Within r2SCAN meta-GGA, Pt$_2$Ru$_2$GeSi$_3$ (space group No. 6) (+3% biaxial strain in the (001) plane) is found to have a maximum first-shell bond length around silicon of 2.854 Å and a (001) out-of-plane strain of -2.439 %.
Within EAM (force field), Fe$_3$CoPt$_3$Ni$_5$ (space group No. 25) (-2.25% biaxial strain in the (001) plane) is found to have an energy difference ΔE with respect to the unstrained lattice of 5.562 meV per atom and a mean in-plane stress σ$_∥$ (positive = tensile) of -3.642 GPa.
Within MACE-MPA-0 (machine-learned potential), beta-Sn$_3$N$_4$ (remark: without LO-TO splitting) is found to have a highest Γ-point phonon frequency of 705 cm⁻¹.
Within GGA-PBE, HfSiO4 (space group Cmmm) (+1.5% uniaxial strain along [001]) is found to have a lowest optical phonon frequency at Γ (imaginary shown as negative) of 152.2 cm⁻¹.
Within GGA-PBE, HgSWO6 (space group P-421m) (remark: doubtful: it includes the strain energy of another functional's geometry) is found to have an enthalpy of formation of -1.18 eV per atom.
TaNbW2S8 (space group P1) (-3% biaxial strain in the (100) plane) was studied in r2SCAN meta-GGA (remark: doubtful: the average over energy may be far from the value at the Fermi level itself, and can even change the other way), where its density of states within about 0.4 eV of the Fermi energy equals 0.401 states/eV per atom.
Within DFT-LDA, CuSe (space group No. 129) (+0.8% uniaxial strain along [110]) is found to have a density of states within about 0.2 eV of the Fermi energy of 0.674 states/eV per atom and an average Fermi velocity of 4.751 10⁵ m/s.
CdSnPBi (space group R3m) was studied in PET-OMAD-S (machine-learned potential) (remark: without LO-TO splitting), where its highest Γ-point phonon frequency equals 298 cm⁻¹.
NbMoSe$_2$Te$_2$ (space group No. 156) was studied in PBE+D3(BJ), where its D$_{calc}$ equals 7.414 g cm⁻³, its mean nearest-neighbour distance equals 2.627 Å, its lattice parameter a equals 3.456 Å, its lattice parameter c equals 13.03 Å and its average Mo-site bond length (6 nearest neighbors) equals 2.636 Å.
Within SCAN, Ti (space group No. 225) is found to have a density of states within about 0.2 eV of the Fermi energy of 1.581 states/eV per atom and an average Fermi velocity of 3.482 10⁵ m/s.
Within PBE+D3, 4H-SnS$_2$ is found to have an enthalpy of formation of -0.50 eV per atom. Experiment gives SnS2 (P-3m1) a formation enthalpy of -167.4 kJ/mol (298 K).
Within PBE0@PBE, spinel LiZnNbO$_4$ is found to have a computed band gap of 5.67 eV.
Within PBE+U, Na$_2$VO$_3$ (space group No. 62) is found to have an enthalpy of formation of -2.27 eV per atom.
Within RPBE, sphalerite ZnSe (+2% biaxial strain in the (001) plane) is found to have a V/N of 25.8 Å3/atom. In experiments on unstrained ZnSe (F-43m), the volume is 22.55 Å³/atom (diffraction).
Li$_3$Ag$_3$PAs (space group No. 156) was studied in r2SCAN+rVV10 (remark: doubtful: it includes the strain energy of another functional's geometry), where its enthalpy of formation equals -0.35 eV per atom.
K$_3$CoF$_6$ (space group No. 225) (+3% biaxial strain in the (001) plane) was studied in GGA-PBEsol, where its magnetic moment equals 0.40 Bohr magnetons per atom.